Formula	Symmetry	Case	measured	Method	Remark	Result
AlAuZnO4	#160	at 4 gigapascals	-	GGA-PBEsol	-	calculated band gap 0.00 eV
magnesium metasilicate (MgSiO3)	#44	-	MgSiO3 (R-3): highest zone-centre phonon 802 cm⁻¹ (powder, 293 K, Raman spectroscopy)	rigid-ion Morse (force field)	without LO-TO splitting	highest optical phonon frequency at Γ 954 cm⁻¹
Sn2SrNaO6	#65	-	-	LDA	-	E_form -2.11 eV per atom
Ni7Ge2Si2	#156	-	-	SevenNet-l3i5 (machine-learned potential)	-	volume 12.0 Å3/atom
GaNi4CuSe8	#216	-1.5% biaxial strain parallel to (110)	-	GGA-PBEsol	-	volume 18.0 Å3/atom
GeC3O8	#5	+4.5% (001) biaxial strain, out-of-plane dimension fixed	-	HSE06@PBE	-	calculated band gap 6.32 eV
Ca2SrP2O8	R-3m	+1.2% uniaxial strain along [0001]	-	r²SCAN	-	energy relative to the unstrained structure 0.848 meV/atom; uniaxial stress σ (positive in tension) 2.210 GPa
Mn3Cd2MgTe6	#123	-	-	MACE-MPA-0 (machine-learned potential)	-	G_Hill 21.65 GPa; VRH-averaged elastic modulus E 56.34 GPa; C11 75.53 GPa; C12 36.26 GPa; C13 30.15 GPa; C33 80.91 GPa
lutetium disilicate (Lu2Si2O7)	#227	+1% strain along [110], no Poisson relaxation	-	r²SCAN	doubtful	electron effective mass 1.83 m_0
MoGeSi	#63	-	-	GGA-PBE	-	length of lattice vector a 4.640 Å; lattice parameter b 8.074 Å; c-axis length 4.635 Å; crystal density 7.524 g/cc; mean nearest-neighbor separation 2.643 Å; shortest Mo–neighbor distance in the first coordination shell 2.650 Å
B2 nickel monosilicide	#221	-	NiSi (Pnma): volume 12.10 Å³/atom (diffraction)	SCAN	-	volume 10.9 Å3/atom
alpha-lithium gallium oxide	-	under uniaxial strain of +2.4% in the [11-20] direction	unstrained LiGaO2 (Pna21): static permittivity 8.5 (for longitudinal-wave transducer element)	GGA-PBEsol	-	low-frequency dielectric constant 17.7